Computed values

With PET-OMat-S (machine-learned potential), we obtain for LaCoIrGe2 [I-4m2] an atomic volume of 18.2 Å3/atom.
Calculations on A15 V$_3$Co with PET-MAD-S 1.6 (machine-learned potential) yield an atomic volume of 12.2 Å3/atom.
With r²SCAN, we obtain for Sc2PSb [P4/mmm] an atomic volume of 22.3 Å3/atom.
Calculations on HgTe [No. 216] (-1% [110] uniaxial strain) with PBEsol+D3(BJ) yield an atomic volume of 33.2 Å3/atom. Measurements on unstrained HgTe (F-43m) find a volume of 34.01 Å³/atom (diffraction).
With PET-OMAD-S (machine-learned potential), we obtain for Zr$_2$VB$_4$ [No. 71] (ε$_{biax}$ = +2.4% in the (001) plane) an atomic volume of 11.1 Å3/atom.
With HSE06, we obtain for chalcopyrite CuInS$_2$ [No. 122] an atomic volume of 21.5 Å3/atom. Measurements on it find a volume of 21.22 Å³/atom (diffraction).
With r2SCAN+rVV10, we obtain for Sc$_2$Ag$_2$AlGa [No. 38] an atomic volume of 18.3 Å3/atom.
With LDA, we obtain for SnBi$_4$S$_7$ [No. 164] (-2.4% [11-20] uniaxial strain) an atomic volume of 24.0 Å3/atom.
With vdW-DF3-opt1, we obtain for Be$_2$F$_3$I [No. 8] an atomic volume of 18.7 Å3/atom.
Calculations on anatase TiO2 [I41/amd] with vdW-DF-cx yield an atomic volume of 11.4 Å3/atom. In experiments on it, the volume is 11.36 Å³/atom (diffraction).
Calculations on IrNi$_2$Ag [No. 166] with HSE06 yield an atomic volume of 13.2 Å3/atom.
With MACE-MPA-0 (machine-learned potential), we obtain for FeCr2SnO6 [R3] an atomic volume of 11.2 Å3/atom.
With SevenNet-l3i5+D3(BJ) (machine-learned potential), we obtain for LuScSe$_2$BrCl [No. 25] an atomic volume of 26.5 Å3/atom.
Calculations on Hf$_4$ON [No. 65] with SevenNet-0 (machine-learned potential) yield an atomic volume of 15.6 Å3/atom.
With PBEsol, we obtain for Sc$_3$Se [No. 63] an atomic volume of 20.5 Å3/atom.
With PET-OMat-S (machine-learned potential), we obtain for BeSe [No. 136] an atomic volume of 18.2 Å3/atom.
With PBEsol, we obtain for La2Mn2O3Te2 [I4/mmm] an atomic volume of 19.0 Å3/atom.
With SevenNet-0 (machine-learned potential), we obtain for TiIrBi [No. 216] (at 2 gigapascals) an atomic volume of 20.6 Å3/atom.
Calculations on Co$_3$InAl$_2$ [No. 123] with HSEsol yield an atomic volume of 12.0 Å3/atom.
Calculations on CaS$_3$ [No. 41] with GAM yield an atomic volume of 23.6 Å3/atom.
With PET-OMat-S (machine-learned potential), we obtain for BaPtTe [No. 187] an atomic volume of 29.9 Å3/atom.
With PBEsol, we obtain for Co3Ga [I4/mmm] an atomic volume of 11.0 Å3/atom.
With PBEsol, we obtain for MgZn$_3$O$_4$ [No. 215] an atomic volume of 11.8 Å3/atom.
Calculations on V$_4$B$_2$SnGe [No. 187] with HSE06 yield an atomic volume of 12.8 Å3/atom.
Calculations on RuPtGeSi [No. 26] with MACE-MPA-0 (machine-learned potential) yield an atomic volume of 15.2 Å3/atom.
Calculations on NiPtCu$_8$ [No. 83] (ε$_{biax}$ = -0.8% in the (001) plane) with EAM (force field) yield an atomic volume of 11.5 Å3/atom.
With revTPSS, we obtain for Al$_3$NPAs [No. 44] (ε$_{biax}$ = -2% in the (001) plane) an atomic volume of 16.9 Å3/atom.
With PBEsol, we obtain for zinc-blende ZnS [No. 216] an atomic volume of 19.2 Å3/atom. As measured, it has a volume of 19.84 Å³/atom (diffraction).
Calculations on Cd$_4$S$_2$SeTe [No. 160] (+1.5% [1-100] uniaxial strain) with r²SCAN yield an atomic volume of 28.6 Å3/atom.
With r²SCAN, we obtain for Ga2AlN2As [P3m1] (at 4 GPa) an atomic volume of 13.9 Å3/atom.
With HISS, we obtain for WMoIrCo [No. 47] (ε$_{biax}$ = +2.4% in the (001) plane) an atomic volume of 14.0 Å3/atom.
Calculations on Sr$_2$AsPS$_6$ [No. 146] with r2SCAN+D3(BJ) yield an atomic volume of 25.3 Å3/atom.